At the PBE level, In1 N4 Sc2 Y1 in No. 139 (remark: without LO-TO splitting) shows an ω_max(Γ) of 525 cm⁻¹.

At the r2SCAN level, NiAuIn in P3m1 shows a volume per atom of 16.8 Å³ per atom.

According to BLYP, Fe1 O4 Se1 in No. 63 (remark: not the ground state) has a DOS within ~0.4 eV of E_F of 0.405 states/eV per atom, a spin polarization near E_F of -80.12 % and a maximum atom-resolved spin moment of 1.618 Bohr magnetons.

According to PBEsol, Al2 Ga1 O6 Sc1 in No. 146 (+1.6% equibiaxial strain in (112̄0)) (remark: doubtful) has a directional harmonic mean hole mass ⟨1/m_h*⟩⁻¹ of 1.671 m0.

At the GW (G0W0@PBE) level, rocksalt CaSe shows a calculated lowest direct bandgap of 4.536 eV. When CaSe (Fm-3m) is measured, the smallest direct gap is 4.9 eV (NaCl structure, 2 K, at X).

At the MACE-MPA-0 (machine-learned potential) level, Si-III shows a S-wave velocity of the polycrystalline material of 4.442 km/s and a Debye temperature derived from elastic moduli of 553.0 K. Experimentally, Si (Ia-3) has a Debye temperature of 517 K (polycrystal, calorimetric, low-temperature heat capacity). Experimentally, Si (Fd-3m) has a transverse speed of sound of 5.5 km/s.

At the r²SCAN+rVV10 level, Mo3 Te8 W1 in No. 25 (remark: doubtful) shows a directional harmonic mean hole mass ⟨1/m_h*⟩⁻¹ of 1.375 m0.

At the GW (G0W0@PBE) level, AlScO3 in P3m1 shows a calculated lowest direct bandgap of 5.429 eV.

At the MACE-MPA-0 (machine-learned potential) level, CrMnCl3Br3 in R3 (remark: doubtful: it includes the strain energy of another functional's geometry) shows a formation enthalpy of -1.03 eV/atom.

According to PBEsol, Nb1 O6 Sr2 Ti1 in No. 123 has a DOS within ~0.2 eV of E_F of 0.189 states/eV per atom, a modulus of rigidity (Hill average) of 104.1 GPa, a modulus of elasticity (Hill average) of 263.4 GPa, an elastic modulus C11 of 372.4 GPa, an elastic modulus C12 of 96.27 GPa and an elastic modulus C13 of 94.80 GPa.

At the PBE level, Cr1 O6 W1 in No. 123 (remark: doubtful) shows a maximum atom-resolved spin moment of 0.083 Bohr magnetons.

According to PBEsol, Au1 Cu1 Li4 Sb2 in No. 160 (+2% equibiaxial strain in (0001)) has a calculated bandgap of 0.00 eV.

According to MACE-MPA-0+D3(BJ) (machine-learned potential), alpha-quartz BeF2 in P3121 (+0.75% biaxial strain in the (0001) plane) (remark: without LO-TO splitting) has an ω_max(Γ) of 822 cm⁻¹.

At the PBEsol level, Cl3 K2 Na1 in No. 164 (+1.5% equibiaxial strain in (0001)) shows a volume per atom of 27.8 Å³ per atom.

At the MACE-MPA-0 (machine-learned potential) level, Co2 Cu2 Ni1 in No. 160 shows a modulus of rigidity (Hill average) of 77.60 GPa, a modulus of elasticity (Hill average) of 201.9 GPa, an elastic modulus C11 of 302.6 GPa, an elastic modulus C12 of 120.4 GPa, an elastic modulus C13 of 91.66 GPa and an elastic modulus C33 of 312.5 GPa.

According to GFN1-xTB (tight binding), wurtzite InN in No. 186 (biaxially strained by -3% in the (101̄0) plane, cell otherwise fixed) has a lowest q = 0 optical phonon frequency ν_opt (minus sign if imaginary) of 64.03 cm⁻¹.

At the PBE level, rosiaite-type PbSb₂O₆ (pressurized to 6 GPa) shows a unit cell dimension a of 5.335 Å, a c of 5.229 Å, a density ρ of 7.043 g/cm3, a mean NN distance of 2.066 Å, a minimum first-shell distance around O of 2.009 Å and a d_max from O to its first coordination shell of 2.009 Å. As measured, PbSb2O6 (PbSb2O6 type, P-31m) at ambient pressure has a = 5.3, c = 5.37 Å.

At the PET-MAD-S 1.6 (machine-learned potential) level, Si5 Sn1 in No. 156 (remark: without LO-TO splitting) shows an ω_max(Γ) of 495 cm⁻¹.

According to PBE, Ag3 Ir2 Li1 O6 in No. 12 (-1% strain applied along the [010] axis) has a volume per atom of 13.0 Å³ per atom. Experimentally, unstrained Ag3 Ir2 Li1 O6 (C2/m) has a volume of 12.60 Å³/atom (298 K, diffraction).

At the rVV10 level, SnPbSeTe in R3m shows a calculated lowest direct bandgap of 0.220 eV.

At the RPBE level, hexagonal close-packed Mg (+2% equibiaxial strain in (0001)) shows a DOS within ~0.2 eV of E_F of 0.414 states/eV per atom and a Fermi-surface average of v_F of 9.937 10⁵ m/s.

According to PBE+U, Cu1 Ni2 O3 in No. 12 (remark: doubtful) has a magnetization M of 0.00 Bohr magnetons per atom.

At the rev-vdW-DF2 level, Ge1 S2 Sb2 Te2 in No. 160 shows a directional harmonic mean hole mass ⟨1/m_h*⟩⁻¹ of 0.467 m0.

At the PBEsol level, Cs2 F4 Pd1 in No. 139 shows a DOS within ~0.2 eV of E_F of 0.240 states/eV per atom.